Simulation summary

Task: estimate the DFT-r2SCAN result for the rhombohedral BiAgPI (11-20) surface in R3m (8.1 Å thin film).
Answer: electron affinity (EA) 4.2 eV

Q: What does DFT-PBE give for the orthorhombic hafnium zirconium oxide HfZrO4 (100) surface in Pmmn (7.2 Å thin film)?
A: The electron affinity (EA) is 2.4 eV.

Task: estimate the DFT-HSE06 result for the (11-20) surface of Mg4S2SeTe in P3m1 (8.4 Å film).
Answer: electron affinity (EA) 3.0 eV

Task: estimate the DFT (LDA) result for a sheet of MgSnI4Br2.
Answer: electron affinity (EA) 5.6 eV

Task: estimate the DFT-PBE result for the (100) surface of β-Ga2O3 in C2/m (6.0 Å film).
Answer: electron affinity (EA) 4.8 eV
In the lab, the (100) surface of Ga2O3 (C2/m) shows an electron affinity of 4 eV (single crystal, (100) face, photoemission spectroscopy).

Q: What does DFT-HSE06 give for the zinc-blende CdS (110) surface (10.3 Å thin film)?
A: The electron affinity (EA) is 3.9 eV.
When CdS (P63mc) is measured, the electron affinity is 4.5 eV (n-type).

Q: What does PBE+D4 give for a (100)-oriented film of indium gallium arsenide InGaAs2 (thickness ≈ 12 Å, indexed as {11-20} in the underlying hexagonal cell, N substituted for the outermost As)?
A: The electron affinity (EA) is 4.3 eV.

Q: What does PBE+D3(BJ) give for a neutral Se vacancy defect (site 3 of 6) in a sheet of Bi3SbSe6 (20-atom simulation cell)?
A: The electron affinity (EA) is 4.7 eV.

Q: What does DFT-PBE give for the (10-10) surface of wurtzite BP in P63mc (13.9 Å film)?
A: The electron affinity (EA) is 4.5 eV.

Task: estimate the DFT-PBE result for the (11-20) surface of InScZnO4 in R3m (8.5 Å film).
Answer: electron affinity (EA) 3.2 eV

Q: What does AM05 give for the (11-20) surface of InAl2Sb3 in P3m1 (9.0 Å film)?
A: The electron affinity (EA) is 3.7 eV.

Q: What does SCAN give for the (11-20) surface of Cd5STe4 in R3m (6.9 Å film)?
A: The electron affinity (EA) is 3.9 eV.

Q: What does rev-vdW-DF2 give for a freestanding sheet of orthorhombic magnesium chloride MgCl2 in Pmma (1-layer slab)?
A: The electron affinity (EA) is 3.2 eV.

Q: What does DFT (LDA) give for a sheet of PbC2O4 in P-1 (1 layer)?
A: The electron affinity (EA) is 3.1 eV.

Task: estimate the DFT (LDA) result for a freestanding sheet of aluminum gallium telluride AlGaTe2.
Answer: electron affinity (EA) 3.9 eV

Q: What does HSE06@PBE give for the rock-salt CsCl (001) surface in Fm-3m (13.8 Å thin film)?
A: The electron affinity (EA) is 0.9 eV.

Task: estimate the DFT-PBEsol result for the NaCl-type NaI (110) surface (4.5 Å thin film).
Answer: electron affinity (EA) 2.3 eV
In experiments on NaI (Fm-3m), the electron affinity is 1.5 eV.

Q: What does DFT-PBE give for the diamond-cubic Ge (111) surface (H-capped slab of thickness 10.0 Å)?
A: The electron affinity (EA) is 4.2 eV.

Task: estimate the DFT (LDA) result for the (010) face of gudmundite (FeSbS) (11.7 Å thin film) (remark: doubtful).
Answer: electron affinity (EA) 4.7 eV

Q: What does HSE06@PBE give for the (10-10) surface of wurtzite ZnS in P63mc (9.8 Å film)?
A: The electron affinity (EA) is 3.3 eV.
In experiments on ZnS (zincblende, F-43m), the electron affinity is 3.9 eV.

Task: estimate the WC result for the (100) surface of anti-Ruddlesden–Popper Ca4As2O in I4/mmm (4.5 Å film).
Answer: electron affinity (EA) 1.1 eV

Task: estimate the DFT-PBEsol result for the (11-20) surface of BAlNP in R3m (6.3 Å film).
Answer: electron affinity (EA) 4.0 eV

Q: What does HSE06@PBE give for the monoclinic Ge2STe (010) surface in Cm (8.0 Å thin film)?
A: The electron affinity (EA) is 3.8 eV.

Q: What does HSE06@PBE give for the alpha-NaFeO2-type HfSrN2 (11-20) surface (4.9 Å thin film)?
A: The electron affinity (EA) is 2.1 eV.